{"compound": "Cr2Mn", "space_group": "Cmcm", "system": "+1.6% biaxial strain in the (010) plane", "method": "MEAM (force field)", "strain-induced change in total energy [meV atom⁻¹]": 5.604, "mean in-plane stress σ∥ (positive = tensile) [GPa]": 4.538}
{"compound": "HfSn2S6", "space_group": "R-3", "method": "optB86b-vdW", "computed minimum direct band gap [eV]": 0.927}
{"compound": "InCu2Bi", "space_group": "Pmmn", "method": "DFT (PBEsol)", "θD^el [K]": 222.2}
{"compound": "TaSe2", "space_group": "R-3m", "system": "+2% biaxial strain in the (0001) plane", "method": "HSE06+D3(BJ)", "remark": "without LO-TO splitting", "maximum zone-center phonon frequency (no LO-TO splitting) [1/cm]": 278}
{"compound": "MgWO4", "space_group": "Cmcm", "method": "PET-OMAD-S (machine-learned potential)", "softest optical mode frequency at q = 0 (negative if unstable) [1/cm]": 80.82, "mean phonon thermal conductivity κph at a temperature of 300 K [W/m·K]": 6.747, "directionally averaged lattice thermal conductivity at 300 K without isotope scattering [W/m·K]": 6.809}
{"compound": "PdAg3", "space_group": "P63/mmc", "method": "DFT (r2SCAN)", "V/N [Å^3/atom]": 16.6}
{"compound": "Hg3Zn2Se2Te3", "space_group": "Imm2", "method": "DFT (r2SCAN)", "formation energy from the elements [eV per atom]": -0.39}
{"compound": "Sc2RuPd", "space_group": "P4/mmm", "method": "MACE-MPA-0 (machine-learned potential)", "remark": "without LO-TO splitting", "maximum zone-center phonon frequency (no LO-TO splitting) [1/cm]": 284}
{"compound": "Ca2PtO4", "space_group": "Imma", "method": "DFT (PBEsol)", "B0 [GPa]": 116}
{"compound": "HgHBr", "space_group": "P1", "method": "rVV10", "formation energy from the elements [eV per atom]": -0.33}
{"compound": "Zr3HfZn4", "space_group": "P4/mmm", "method": "DFT (PBEsol)", "V/N [Å^3/atom]": 17.7}
{"compound": "LiBa4AgC2O10", "space_group": "I-42m", "method": "r2SCAN0", "V/N [Å^3/atom]": 14.3}
{"compound": "BeZn2S3", "space_group": "Imm2", "method": "DFT (PBEsol)", "hole effective mass (harmonic mean over directions) [m₀]": 0.454, "isotropic shear modulus μ (Hill approximation) [GPa]": 42.54, "VRH-averaged elastic modulus E [GPa]": 109.2, "Poisson's ratio (Voigt–Reuss–Hill average)": 0.284, "isotropic aggregate VP [km s⁻¹]": 6.125}
{"compound": "La5AuS8", "space_group": "I-4", "method": "SCAN", "electron effective mass [m₀]": 0.76}
{"compound": "wurtzite AlN", "space_group": "P63mc", "system": "-1.5% biaxial strain in the (11-20) plane", "method": "PET-OMAD-S (machine-learned potential)", "mean phonon thermal conductivity κph at a temperature of 300 K [W/m·K]": 336.8, "in-plane (⊥ c) lattice thermal conductivity at 300 K [W/m·K]": 342.7, "c-axis lattice thermal conductivity at 300 K [W/m·K]": 325.0, "directionally averaged lattice thermal conductivity at 300 K without isotope scattering [W/m·K]": 337.3, "expt.": "AlN (P63mc): thermal conductivity 2.5 W/(cm K) (single crystal, 300 K, grown by sublimation); unstrained AlN (P63mc): thermal conductivity 285 W/(m K) (300 K), thermal conductivity 285 W/(m K) (295 K)"}
{"compound": "ordered CdSe0.25Te0.75", "space_group": "Pm", "system": "ε_biax = -0.5% in the (001) plane", "method": "DFT (r2SCAN)", "remark": "without LO-TO splitting", "maximum zone-center phonon frequency (no LO-TO splitting) [1/cm]": 173}
{"compound": "ordered Mg0.75Zn0.25Se", "space_group": "Amm2", "system": "ε_biax = -1% in the (010) plane", "method": "DFT (PBEsol)", "strain-induced change in total energy [meV atom⁻¹]": 1.207, "mean in-plane stress σ∥ (positive = tensile) [GPa]": -0.737}
{"compound": "V3Te2", "space_group": "I4/mmm", "method": "rVV10", "V/N [Å^3/atom]": 20.0}
{"compound": "SnSTe", "space_group": "C2/m", "method": "rVV10", "softest optical mode frequency at q = 0 (negative if unstable) [1/cm]": 50.64}
{"compound": "In4As2NP", "space_group": "Cm", "system": "under uniaxial strain of +3% in the [001] direction, other dimensions fixed", "method": "MACE-MPA-0 (machine-learned potential)", "strain-induced change in total energy [meV atom⁻¹]": 6.764, "axial stress under uniaxial loading (tensile positive) [GPa]": 2.887}
{"compound": "LaCu2InO4", "space_group": "P-3m1", "method": "DFT (r2SCAN)", "computed minimum direct band gap [eV]": 0.958}
{"compound": "Hf4Si2AsPTe4", "space_group": "I-42m", "method": "r2SCAN+D3(BJ)", "ρ_calc [g/cc]": 8.572, "mean nearest-neighbour (NN) spacing [angstrom]": 2.744, "cell parameter a [angstrom]": 5.190, "c lattice constant [angstrom]": 19.94, "average distance between As and its 8 nearest neighbours [angstrom]": 2.675, "average distance between P and its 8 nearest neighbours [angstrom]": 2.648}
{"compound": "2H-WS2", "space_group": "P63/mmc", "method": "r2SCAN+D3(BJ)", "V/N [Å^3/atom]": 18.0, "expt.": "volume 17.68 Å³/atom (diffraction)"}
{"compound": "SbGa2NAs2", "space_group": "Imm2", "method": "LAK", "D(E) averaged from about 0.2 eV below to about 0.2 eV above EF [states/eV per atom]": 0.282}
{"compound": "L12 Ni3Sn", "space_group": "Pm-3m", "method": "rev-vdW-DF2", "formation energy from the elements [eV per atom]": -0.20, "expt.": "Ni3Sn (LT, P63/mmc): formation enthalpy -93.8 kJ/mol (298 K)"}
{"compound": "KRbAuBr3Cl", "space_group": "Pm", "method": "DFT (PBEsol)", "V/N [Å^3/atom]": 33.6}
{"compound": "Al7PSb6", "space_group": "I-4m2", "method": "SOGGA11", "hole effective mass (harmonic mean over directions) [m₀]": 0.202}
{"compound": "epsilon-Co3N", "system": "ε_biax = -2.25% in the (11-20) plane", "method": "HISS", "remark": "doubtful: the cell isn't fully relaxed", "V/N [Å^3/atom]": 11.5}
{"compound": "RhPt2Ga2", "space_group": "P-3m1", "method": "SevenNet-l3i5 (machine-learned potential)", "remark": "without LO-TO splitting", "maximum zone-center phonon frequency (no LO-TO splitting) [1/cm]": 210}
{"compound": "zinc-blende GaAs", "space_group": "F-43m", "system": "+2.4% uniaxial strain along [111]", "method": "MS2", "strain-induced change in total energy [meV atom⁻¹]": 5.500, "axial stress under uniaxial loading (tensile positive) [GPa]": 3.177}
{"compound": "La4Pd2Zn2BC", "space_group": "I4/mmm", "method": "MACE-MPA-0 (machine-learned potential)", "softest optical mode frequency at q = 0 (negative if unstable) [1/cm]": -30.13}
{"compound": "Cs2K3NaH4F2", "space_group": "C2", "system": "ε_biax = +0.5% in the (001) plane", "method": "hybrid DFT (HSE06)", "computed bandgap energy [eV]": 4.20}